First-principles data

Compound & Symmetry & System & Functional & Remark & Result & measured \\
\hline
rock-salt BaO & Fm-3m & - & LDA & - & V/N 20 Å³/atom & - \\
TaNbS$_5$ & Amm2, no. 38 & P = 3 GPa & PET-OMat-S (machine-learned potential) & - & V/N 24 Å³/atom & - \\
SmMnC$_4$ & Pbam, no. 55 & - & PBE & - & heat of formation 0.5 eV/atom & - \\
CuBr2 & C2/m & -0.8% biaxial strain in the (001) plane & GFN1-xTB (tight binding) & doubtful: it relaxed to a cell whose proportions differ from the given one's by over 8% & DOS within ~0.2 eV of E$_F$ 1.089 states/eV per atom; mean magnitude of the group velocity on the Fermi surface 1.828 10⁵ m/s; strain-induced change in total energy 0.834 meV atom⁻¹; half-trace of the in-plane stress tensor (compression negative) -0.607 GPa & - \\
ferroelectric lithium tantalate & R3c, no. 161 & - & r2SCAN & - & heat of formation -2.9 eV/atom & formation enthalpy = -1419.2 kJ/mol (hexagonal, 298 K) \\
ordered K$_{0.5}$Li$_{0.5}$Te & P6$_3$/mmc, no. 194 & P = 1 GPa & PBE & - & relative change in volume ΔV/V$_0$ -5.540 % & - \\
TiCuAl$_2$ & P4/mmm, no. 123 & fixed CoCuAl$_2$ cell & PBE & - & DOS within ~0.2 eV of E$_F$ 0.399 states/eV per atom; mean magnitude of the group velocity on the Fermi surface 5.226 10⁵ m/s & - \\
CuZn$_3$O$_4$ & Cm, no. 8 & - & PBE & - & magnetic moment 0.1 μB per atom & - \\
Hf4Ni7Ge6 & Im-3m & +1.6% uniaxial strain along [001], other dimensions held & LDA & - & DOS within ~0.4 eV of E$_F$ 0.741 states/eV per atom & - \\
ordered Cd$_{0.5}$Hg$_{0.5}$Te & P3m1, no. 156 & - & PBEsol & without LO-TO splitting & ω$_{max}$(Γ) 143 cm⁻¹ & - \\
cubic silicon nitride & - & - & LAK & - & calculated E$_g$ (direct) 4.337 eV & band gap = 5.05 eV (γ, spinel, direct) \\
Ba$_2$FeO$_3$ & C2/c, no. 15 & - & PBE+U & - & a-axis lattice constant 5.784 Å; b-axis lattice constant 11.66 Å; c 12.85 Å; ∠(a, c) of the conventional cell 94.90 deg & - \\
sodium lanthanum titanate & I-42m, no. 121 & biaxially strained by +2.4% in the (001) plane & SevenNet-0 (machine-learned potential) & - & strain-induced change in total energy 11.56 meV atom⁻¹; half-trace of the in-plane stress tensor (compression negative) 6.479 GPa & - \\
PbSnSSe & R3m & -2% biaxial strain in the (0001) plane & PBE & - & calculated bandgap energy 0.0 eV & - \\
Os$_2$CdZn$_4$Ga & R-3m, no. 166 & P = 16 GPa & LDA & - & V/N 13 Å³/atom & - \\
GaAl$_5$N$_6$ & P3m1, no. 156 & fixed InAl$_5$N$_6$ cell & r2SCAN & - & calculated bandgap energy 3.7 eV & - \\
ordered CaTi$_{0.5}$Zr$_{0.5}$O$_3$ & P4/mmm, no. 123 & P = 4 GPa & r2SCAN & - & calculated E$_g$ (direct) 3.053 eV & - \\
RbInTe2 & I4/mcm & - & PBEsol & - & density 5.350 g/cc; mean nearest-neighbor separation 3.039 Å; a-axis lattice constant 8.770 Å; c 7.353 Å; ⟨d⟩ from the Rb site to its 10 NNs 3.718 Å & - \\
GeSn$_5$ & P3m1, no. 156 & -4.5% strain along [0001], no Poisson relaxation & PBEsol & - & mean nearest-neighbor separation 2.697 Å; shortest Ge–neighbor distance in the first coordination shell 2.600 Å; maximum first-shell bond length around germanium 2.699 Å & - \\
SrCaRu2O6 & I-42m & +1.5% biaxial strain in the (100) plane & MACE-MPA-0 (machine-learned potential) & - & strain-induced change in total energy 3.411 meV atom⁻¹; half-trace of the in-plane stress tensor (compression negative) 2.979 GPa & - \\
B2 NiAl & Pm-3m & +3.6% uniaxial strain along [001] & PBEsol & - & min. optical phonon freq. at Γ (imag. as negative) 296.1 cm⁻¹ & - \\
NbCr$_5$B$_3$ & Pmma, no. 51 & - & PBE & - & magnetic moment 0.0 μB per atom & - \\
HfMoN2 & P-3m1 & - & PBE & - & a-axis lattice constant 2.962 Å; c 5.807 Å; density 11.38 g/cc; mean nearest-neighbor separation 2.230 Å; shortest Mo–neighbor distance in the first coordination shell 2.217 Å; maximum first-shell bond length around molybdenum 2.217 Å & - \\
ordered MoTe$_{0.75}$S$_{1.25}$ & Cm, no. 8 & (100) plane strained biaxially by -1.5%, remaining dimensions unchanged & HSE06@PBE & - & calculated E$_g$ (direct) 1.338 eV & - \\
bismuth monotelluride & P-3m1, no. 164 & biaxially strained by +0.8% in the (0001) plane & PBE+D3(BJ) & - & (0001) out-of-plane strain -0.898 % & - \\
LiRhPtBi & F-43m, no. 216 & P = 3 GPa & PBE & doubtful: the average over energy may be far from the value at the Fermi level itself, and can even change the other way & DOS within ~0.2 eV of E$_F$ 0.899 states/eV per atom & - \\
CrGaF$_5$ & Immm, no. 71 & - & PBEsol & - & b-axis lattice constant 6.284 Å; c 7.689 Å; density 3.932 g/cc & - \\
ordered Cd$_{0.5}$Zn$_{0.5}$Se$_{0.5}$Te$_{0.5}$ & P3m1, no. 156 & biaxially strained by +3% in the (10-10) plane & PBE & - & strain-induced change in total energy 12.06 meV atom⁻¹; half-trace of the in-plane stress tensor (compression negative) 2.200 GPa & - \\
KLaCrO$_3$ & C2, no. 5 & biaxially strained by +0.8% in the (001) plane & CHGNet 0.3.0 (machine-learned potential) & - & V/N 16 Å³/atom & - \\
Ti7IrSi8 & Pm & -0.5% biaxial strain in the (001) plane & PBE & - & DOS within ~0.4 eV of E$_F$ 0.489 states/eV per atom & - \\
vacancy-ordered double perovskite cesium tin(IV) chloride & - & biaxially strained by +1.5% in the (001) plane & AM05 & - & calculated E$_g$ (direct) 2.825 eV & unstrained Cs2SnCl6 (Fm-3m): optical gap = 4.53 eV (powder, diffuse reflectance) \\
ordered Bi$_2$Se$_{1.5}$Te$_{1.5}$ & Pm, no. 6 & - & LDA & - & calculated bandgap energy 0.5 eV & - \\